[CHGNet 0.3.0 (machine-learned potential)] SrAg5 in P6/mmm (remark: without LO-TO splitting): highest Γ-point phonon frequency = 166 1/cm
[GGA-PBEsol] SnSiO4 in #82, +3% isotropic strain within the (001) plane (remark: without LO-TO splitting): highest Γ-point phonon frequency = 941 1/cm
[r²SCAN] Hg2Zn2SSeTe2 in #35 (remark: without LO-TO splitting): highest Γ-point phonon frequency = 253 1/cm
[GGA-PBEsol] Hf2ScMgN in #123 (remark: without LO-TO splitting): highest Γ-point phonon frequency = 540 1/cm
[rVV10] AlZr2Hf in #123 (remark: without LO-TO splitting): highest Γ-point phonon frequency = 244 1/cm
[GGA-PBEsol] Ca3MgO4 in #47 (remark: without LO-TO splitting): highest Γ-point phonon frequency = 525 1/cm
[GGA-PBEsol] scheelite-type CaMoO4 in I41/a, -1.5% uniaxial strain along [110] (remark: without LO-TO splitting): highest Γ-point phonon frequency = 881 1/cm [lab value: unstrained CaMoO4 (I41/a): highest zone-centre phonon 877 cm⁻¹ (Raman spectroscopy)]
[r²SCAN] ZrTiY in #156, fixed YScZr cell (remark: without LO-TO splitting): highest Γ-point phonon frequency = 187 1/cm
[vdW-DF2] PbIn2Br6 in #146 (remark: without LO-TO splitting): highest Γ-point phonon frequency = 198 1/cm
[r²SCAN] GaCu8 in #139, fixed Pd8Ga cell (remark: without LO-TO splitting): highest Γ-point phonon frequency = 117 1/cm
[r²SCAN] Ga4Te3Se3 in #1, at 2 GPa (remark: without LO-TO splitting): highest Γ-point phonon frequency = 280 1/cm
[HSE] Ni2Si3 in #194, fixed Pt2Si3 cell (remark: without LO-TO splitting): highest Γ-point phonon frequency = 269 1/cm
[r²SCAN] Cd6SSe5 in #156 (remark: without LO-TO splitting): highest Γ-point phonon frequency = 277 1/cm
[HSE12s] Cu4LaBa in #191, fixed BaLaZn4 cell (remark: without LO-TO splitting): highest Γ-point phonon frequency = 113 1/cm
[GGA-PBEsol] Rb2CdF4 in I4/mmm, +1.6% biaxial strain in the (001) plane, other dimensions held (remark: without LO-TO splitting): highest Γ-point phonon frequency = 367 1/cm
[LDA] O in #136 (remark: without LO-TO splitting): highest Γ-point phonon frequency = 1609 1/cm
[HSEsol] CsIBr2 in #166 (remark: without LO-TO splitting): highest Γ-point phonon frequency = 173 1/cm
[PET-OMAD-S (machine-learned potential)] IrAgCu2 in Pmm2 (remark: without LO-TO splitting): highest Γ-point phonon frequency = 238 1/cm
[r²SCAN] In2AlGaS4 in I-42m (remark: without LO-TO splitting): highest Γ-point phonon frequency = 479 1/cm
[HSE06+D3(BJ)] TiS2 in R3m (remark: without LO-TO splitting): highest Γ-point phonon frequency = 418 1/cm
[GGA-PBEsol] BeMgSi2As4 in #82 (remark: without LO-TO splitting): highest Γ-point phonon frequency = 479 1/cm
[GGA-PBEsol] Sn2CaS3 in #164 (remark: without LO-TO splitting): highest Γ-point phonon frequency = 255 1/cm
[CHGNet 0.3.0+D3(BJ) (machine-learned potential)] CuSeO3 in #2, at 4 GPa (remark: not the ground state; without LO-TO splitting): highest Γ-point phonon frequency = 798 1/cm
[r²SCAN] YSc3In2N6 in P3m1 (remark: without LO-TO splitting): highest Γ-point phonon frequency = 636 1/cm